InSbSe$_3$ [R3m, rhombohedral], pressurized to 4 GPa | DFT (PBEsol) | unit cell dimension a: 3.971 Å | c lattice constant: 25.13 Å | theoretical density: 6.872 g/cm³ | ⟨d$_{NN}$⟩: 2.741 Å | d$_{min}$(Se–first shell): 2.706 Å | longest center-to-vertex distance in the Se coordination polyhedron: 2.933 Å [expt.: InSbSe3 (α, orthorhombic) at ambient pressure: density = 6.16 g/cm³]
Cs2MoNaF6 [Fm-3m], +1.2% biaxial strain in the (111) plane | DFT (PBE) | unit cell dimension a: 9.047 Å | theoretical density: 4.475 g/cm³ | ⟨d$_{NN}$⟩: 2.340 Å | d$_{min}$(Mo–first shell): 2.086 Å | longest center-to-vertex distance in the Mo coordination polyhedron: 2.086 Å | strain perpendicular to the (111) plane: -0.823 %
TiSiO4 [C2], +1.5% biaxial strain in the (100) plane | DFT (PBE) | unit cell dimension a: 9.165 Å | lattice parameter b: 5.367 Å | c lattice constant: 9.429 Å | theoretical density: 2.004 g/cm³ | ⟨d$_{NN}$⟩: 1.707 Å | d$_{min}$(Ti–first shell): 1.815 Å
Ga$_5$In$_3$S$_2$Se$_6$ [P3m1, trigonal] | r2SCAN+D3(BJ) | unit cell dimension a: 3.808 Å | c lattice constant: 32.57 Å | theoretical density: 4.998 g/cm³ | ⟨d$_{NN}$⟩: 2.492 Å | d$_{min}$(In–first shell): 2.505 Å | longest center-to-vertex distance in the In coordination polyhedron: 2.781 Å
CrInMg$_4$O$_7$ [P6$_3$/mmc, hexagonal] | PBE+U | unit cell dimension a: 3.346 Å | c lattice constant: 32.83 Å
AlNiO$_6$Sm$_2$ [P4/mmm, tetragonal], pressurized to 4.5 GPa | DFT (PBE) | unit cell dimension a: 3.754 Å | c lattice constant: 7.435 Å | theoretical density: 7.645 g/cm³ | ⟨d$_{NN}$⟩: 2.018 Å | average of the 6 shortest interatomic distances from the Ni site: 1.868 Å
MnNbSi [P$\bar{6}$2m, hexagonal], +3% biaxial strain parallel to (0001) | DFT (PBEsol) | unit cell dimension a: 6.557 Å | c lattice constant: 3.299 Å | theoretical density: 7.136 g/cm³ | ⟨d$_{NN}$⟩: 2.454 Å | d$_{min}$(Nb–first shell): 2.589 Å | longest center-to-vertex distance in the Nb coordination polyhedron: 2.842 Å [expt.: unstrained MnNbSi (Fe2P type, P-62m): a = 6.416, c = 3.553 Å (293 K)]
AsGaPd$_5$ [P4/mmm, tetragonal], +0.5% axial strain in the [110] direction | DFT (PBEsol) | unit cell dimension a: 3.941 Å | c lattice constant: 6.822 Å | theoretical density: 10.61 g/cm³ | ⟨d$_{NN}$⟩: 2.555 Å | d$_{min}$(Ga–first shell): 2.738 Å | longest center-to-vertex distance in the Ga coordination polyhedron: 2.795 Å [expt.: unstrained AsGaPd5 (tetragonal, P4/mmm): a = 3.949, c = 6.876 Å]
S$_4$SnZr, sheet, uniaxial strain of -1% in the sheet plane, transverse to the shortest primitive vector | DFT (PBE) | unit cell dimension a: 3.687 Å | lattice parameter b: 6.412 Å | ⟨d$_{NN}$⟩: 2.573 Å | thickness d from the bottommost to the topmost atom: 2.946 Å | d$_{min}$(S–first shell): 2.569 Å | longest center-to-vertex distance in the S coordination polyhedron: 2.637 Å
alpha-F$_2$Pb | DFT (PBEsol) | unit cell dimension a: 6.392 Å | lattice parameter b: 3.857 Å | c lattice constant: 7.644 Å | theoretical density: 8.640 g/cm³ | ⟨d$_{NN}$⟩: 2.432 Å | d$_{min}$(F–first shell): 2.424 Å [expt.: a = 6.427, b = 3.891, c = 7.636 Å (diffraction, on the paper's own axes), density = 8240 kg/m³ (orthorhombic, 298 K)]
Ba2ErNi4O8 [Cmmm] | PBE+U | unit cell dimension a: 3.975 Å | lattice parameter b: 26.85 Å | c lattice constant: 3.880 Å
zinc blende AlN | DFT (PBEsol) | unit cell dimension a: 4.378 Å | theoretical density: 3.245 g/cm³ | ⟨d$_{NN}$⟩: 1.896 Å | shortest Al nearest-neighbor distance: 1.896 Å [expt.: a = 4.38 Å (zincblende); AlN (wurtzite, P63mc): density = 3.26 g/cm³ (300 K)]
Cu$_2$In$_2$S$_3$Se [C2, monoclinic], -1% biaxial strain parallel to (001) | DFT (PBEsol) | unit cell dimension a: 12.36 Å | lattice parameter b: 5.498 Å | c lattice constant: 5.613 Å | theoretical density: 5.163 g/cm³ | ⟨d$_{NN}$⟩: 2.340 Å | d$_{min}$(Cu–first shell): 2.264 Å
In$_4$S$_3$Se [P1, triclinic], -0.75% biaxial strain parallel to (001) | r2SCAN+D3(BJ) | unit cell dimension a: 6.000 Å | lattice parameter b: 6.009 Å | c lattice constant: 6.137 Å | theoretical density: 5.423 g/cm³ | ⟨d$_{NN}$⟩: 2.570 Å | d$_{min}$(Se–first shell): 2.659 Å
AlGa$_2$InP$_4$ [Pm, monoclinic], -2% axial strain in the [001] direction | DFT (PBE) | unit cell dimension a: 6.534 Å | lattice parameter b: 3.986 Å | c lattice constant: 6.733 Å | theoretical density: 3.837 g/cm³ | ⟨d$_{NN}$⟩: 2.389 Å | d$_{min}$(Ga–first shell): 2.336 Å
N$_7$Nb$_6$Ta [R$\bar{3}$, rhombohedral] | DFT (PBEsol) | unit cell dimension a: 8.224 Å | c lattice constant: 7.542 Å | theoretical density: 9.433 g/cm³ | ⟨d$_{NN}$⟩: 2.148 Å
CNbSY [R3m, rhombohedral], pressurized to 6 GPa | r2SCAN meta-GGA | unit cell dimension a: 3.415 Å | c lattice constant: 18.22 Å | theoretical density: 6.113 g/cm³ | ⟨d$_{NN}$⟩: 2.365 Å | d$_{min}$(S–first shell): 2.583 Å | longest center-to-vertex distance in the S coordination polyhedron: 2.782 Å
coesite (O$_2$Si), +0.75% biaxial strain parallel to (001) | r2SCAN meta-GGA | unit cell dimension a: 7.205 Å | lattice parameter b: 12.49 Å | c lattice constant: 7.131 Å | theoretical density: 2.868 g/cm³ | ⟨d$_{NN}$⟩: 1.614 Å | d$_{min}$(Si–first shell): 1.605 Å [expt.: O2Si (C2/c): a = 7.146, b = 12.392, c = 7.178 Å (single crystal, single-crystal X-ray diffraction, on the paper's own axes); unstrained O2Si (α tridymite, C2/c): density = 2270 kg/m³]
ordered CdS0.25Se0.25Te0.5 [P3m1], uniaxial strain ε = -1% along [0001] | DFT (PBEsol) | unit cell dimension a: 4.418 Å | c lattice constant: 14.25 Å | theoretical density: 5.625 g/cm³ | ⟨d$_{NN}$⟩: 2.656 Å | d$_{min}$(Cd–first shell): 2.520 Å | longest center-to-vertex distance in the Cd coordination polyhedron: 2.807 Å
Al$_3$La$_2$O$_9$Y [Cmmm, orthorhombic], -0.8% biaxial strain parallel to (001) | DFT (PBE) | unit cell dimension a: 5.313 Å | lattice parameter b: 15.92 Å | c lattice constant: 3.806 Å | theoretical density: 6.104 g/cm³ | ⟨d$_{NN}$⟩: 2.028 Å | d$_{min}$(Al–first shell): 1.869 Å
Co$_2$Pd$_2$PtSi$_5$ [P4mm, tetragonal] | DFT (PBEsol) | unit cell dimension a: 2.879 Å | c lattice constant: 15.11 Å | theoretical density: 8.834 g/cm³ | ⟨d$_{NN}$⟩: 2.488 Å
Ge$_3$Ni$_8$Si [P$\bar{6}$m2, hexagonal], pressurized to 12 GPa | DFT (PBE) | unit cell dimension a: 3.934 Å | c lattice constant: 9.908 Å | theoretical density: 8.948 g/cm³ | ⟨d$_{NN}$⟩: 2.332 Å | d$_{min}$(Ni–first shell): 2.271 Å | longest center-to-vertex distance in the Ni coordination polyhedron: 2.620 Å
Co$_6$Fe [R$\bar{3}$m, rhombohedral] | DFT (PBEsol) | unit cell dimension a: 2.457 Å | c lattice constant: 42.24 Å | theoretical density: 9.233 g/cm³ | ⟨d$_{NN}$⟩: 2.445 Å | d$_{min}$(Fe–first shell): 2.457 Å | longest center-to-vertex distance in the Fe coordination polyhedron: 2.491 Å
AlGaO$_3$ [Cm, monoclinic], +2% biaxial strain parallel to (001) | DFT (PBEsol) | unit cell dimension a: 12.28 Å | lattice parameter b: 3.043 Å | c lattice constant: 5.682 Å | theoretical density: 4.668 g/cm³ | ⟨d$_{NN}$⟩: 1.837 Å | d$_{min}$(O–first shell): 1.780 Å
Ta3SeI7 [P63mc] | PBE+D3(BJ) | unit cell dimension a: 7.531 Å | c lattice constant: 13.45 Å | theoretical density: 7.593 g/cm³ | ⟨d$_{NN}$⟩: 2.736 Å | d$_{min}$(Ta–first shell): 2.543 Å | longest center-to-vertex distance in the Ta coordination polyhedron: 3.008 Å
MgO$_6$Sn$_2$Zn [Pm, monoclinic], +1% axial strain in the [010] direction | DFT (PBEsol) | unit cell dimension a: 7.017 Å | lattice parameter b: 3.451 Å | c lattice constant: 9.780 Å | theoretical density: 5.941 g/cm³ | ⟨d$_{NN}$⟩: 2.035 Å | d$_{min}$(O–first shell): 2.008 Å
ScInYGaN4 [P2/m], +0.8% uniaxial strain along [100] | DFT (PBEsol) | unit cell dimension a: 5.690 Å | lattice parameter b: 3.201 Å | c lattice constant: 5.668 Å | theoretical density: 6.415 g/cm³ | ⟨d$_{NN}$⟩: 2.210 Å | d$_{min}$(In–first shell): 2.240 Å
IrNa$_4$O$_6$Ru [C2, monoclinic], +1.5% axial strain in the [100] direction | DFT (PBEsol) | unit cell dimension a: 5.507 Å | lattice parameter b: 9.346 Å | c lattice constant: 5.561 Å | theoretical density: 5.921 g/cm³ | ⟨d$_{NN}$⟩: 2.105 Å | d$_{min}$(Ir–first shell): 2.048 Å
Si | DFT (PBEsol) | unit cell dimension a: 5.435 Å | theoretical density: 2.324 g/cm³ | ⟨d$_{NN}$⟩: 2.354 Å | shortest Si nearest-neighbor distance: 2.354 Å [expt.: a = 5.431 Å (diamond, 298 K), density = 2328 kg/m³ (300 K, n-type)]
As$_4$Ga$_4$ScTa$_2$Y [C222, orthorhombic], +2% axial strain in the [100] direction | DFT (PBEsol) | unit cell dimension a: 9.009 Å | lattice parameter b: 9.044 Å | c lattice constant: 5.131 Å | theoretical density: 8.535 g/cm³ | ⟨d$_{NN}$⟩: 2.683 Å | d$_{min}$(Y–first shell): 2.766 Å
C14 Fe$_2$Ti | DFT-LDA | unit cell dimension a: 4.587 Å | c lattice constant: 7.553 Å | theoretical density: 7.701 g/cm³ | ⟨d$_{NN}$⟩: 2.399 Å | d$_{min}$(Ti–first shell): 2.684 Å | longest center-to-vertex distance in the Ti coordination polyhedron: 2.827 Å [expt.: a = 4.779, c = 7.76 Å (MgZn2 type)]
WMoS3Se [P3m1], +1% biaxial strain in the (0001) plane | PBE+D3(BJ) | unit cell dimension a: 3.213 Å | c lattice constant: 12.23 Å | theoretical density: 6.910 g/cm³ | ⟨d$_{NN}$⟩: 2.432 Å | d$_{min}$(S–first shell): 2.404 Å | longest center-to-vertex distance in the S coordination polyhedron: 2.421 Å